DFT results

optB88-vdW predicts that NaInTe2 (I4/mcm) has a volume of 31.5 Å³/atom. When it is measured, the volume is 31.53 Å³/atom (diffraction). HSE06 predicts that KY(TeO3)2 (Pnma) has a lattice constant a of 13.744 Å, a lattice constant b of 5.994 Å and a lattice constant c of 8.839 Å. In experiments on it, a = 13.563, b = 5.991, c = 8.56 Å (298 K, diffraction, on the paper's own axes). PBE0 predicts that wurtzite-stannite copper cadmium germanium sulfide (Pmn2_1) (with r2SCAN cell and atomic positions) has a theoretical least direct gap of 2.34 eV. Experimentally, it has a band gap of 2.05 eV (orthorhombic wurtzite-like, quoted from earlier experiment). SCAN gives tungsten ditelluride (Pmn2_1) a spin moment of W of 0.00 μB. r2SCAN0 gives Mn5Si3O12 (Ia-3d) a bulk modulus of 165 GPa. When it is measured, the bulk modulus is 151.6 GPa (garnet, single crystal, K0' = 6.4, high-pressure X-ray diffraction). r2SCAN gives monazite-(Nd) (neodymium phosphate) a static dielectric constant of 10.8. As measured, it has a static permittivity of 10.3 (ceramic, microwave frequency). HSEsol gives orthorhombic lanthanum rhodate a lattice constant a of 5.651 Å, a lattice constant b of 7.808 Å and a lattice constant c of 5.456 Å. In experiments on it, a = 3.94 Å (perovskite, only a listed, on the paper's own axes). RPBE gives KSb (P2_1/c) a volume of 42.6 Å³/atom. In experiments on KSb (P21/c), the volume is 37.95 Å³/atom (diffraction). r2SCAN+rVV10 predicts that B1 rubidium bromide has a longitudinal speed of sound of 2.74 km/s, a transverse speed of sound of 1.48 km/s and a Debye temperature of 133 K. Experiment gives RbBr (Fm-3m) a longitudinal speed of sound of 2.58 km/s (298 K), a transverse speed of sound of 1.37 km/s (B1, polycrystal) and a Debye temperature of 135 K (calorimetric). PBEsol gives B2 YRh (Pm-3m) a formation energy of -0.80 eV/atom. Measurements on YRh (Pm-3m) find a formation enthalpy of -152 kJ/mol. HSE06 gives olivine LFP a formation energy of -2.27 eV/atom. Experiment gives LiFePO4 (Pnma) a formation enthalpy of -1616 kJ/mol (triphylite, 298 K). LAK predicts that o-lithium borohydride has a formation energy of -0.41 eV/atom. When it is measured, the formation enthalpy is -190 kJ/mol (at 298 K, by solution calorimetry). revPBE+D3 gives Cr23C6 (Fm-3m) a volume of 9.8 Å³/atom. When it is measured, the volume is 10.41 Å³/atom (diffraction). r2SCAN predicts that CsCl-type cesium iodide (Pm-3m) has an electronic permittivity of 3.09. Measurements on CsI (Pm-3m) find an electronic permittivity of 3.02 (290 K). r2SCAN0 gives K2AgVS4 (Fddd) a theoretical least direct gap of 3.39 eV. r2SCAN+rVV10 predicts that rhombohedral perovskite LAO has an elastic constant C33 of 417 GPa, an elastic constant C44 of 126 GPa and an elastic constant C66 of 110 GPa. As measured, it has a C33 of 411 GPa (Brillouin scattering and ultrasound), a C44 of 121 GPa (Brillouin scattering and ultrasound) and a C66 of 93 GPa (Brillouin scattering and ultrasound). r2SCAN+rVV10 predicts that Na2Be4(B2O5)(BO3)2 (P1) has a lattice constant a of 8.825 Å, a lattice constant b of 12.637 Å, a lattice constant c of 15.195 Å, a cell angle α of 90.00 degrees, a cell angle β of 89.99 degrees and a cell angle γ of 69.46 degrees. PBE0 predicts that SrMgF4 (P21) has a theoretical least direct gap of 9.81 eV. rev-vdW-DF2 predicts that NaCl-type ytterbium telluride has a bulk modulus of 40 GPa. As measured, it has a bulk modulus of 46 GPa (298 K). B3LYP gives Be3Mn4Si3O12S (P-43n) a spin moment of Mn of 4.10 μB. an optimally tuned hybrid with spin-orbit coupling gives chalcopyrite silver thiogallate (I-42d) (with r2SCAN cell and atomic positions) a theoretical least direct gap of 2.62 eV. In the lab, it shows a band gap of 2.69 eV (chalcopyrite, 300 K, direct). r2SCAN predicts that tetragonal potassium hydrogen difluoride has a cohesive energy of 3.65 eV per atom. revTPSS gives powellite (calcium molybdate) an isotropic shear modulus of 36.4 GPa, an isotropic Young's modulus of 94.5 GPa, an isotropic Poisson's ratio of 0.297, an elastic constant C11 of 139 GPa, an elastic constant C12 of 61.1 GPa and an elastic constant C13 of 45.2 GPa. Experimentally, it has a shear modulus of 40 GPa (tetragonal, single crystal, 298 K, Hill average of single-crystal constants, adiabatic, ultrasonic pulse), a Young's modulus of 103 GPa, a Poisson's ratio of 0.29, a C11 of 145 GPa (tetragonal, single crystal, 298 K), a C12 of 68.61 GPa (single crystal) and a C13 of 47 GPa (powellite, single crystal, 298 K). PET-MAD, Reuss's bound at 300 K, on a structure that the potential relaxed and DFT didn't gives rock-salt SrO (Fm-3m) a bulk modulus of 88 GPa. In experiments on it, the bulk modulus is 88 GPa (ultrasonics).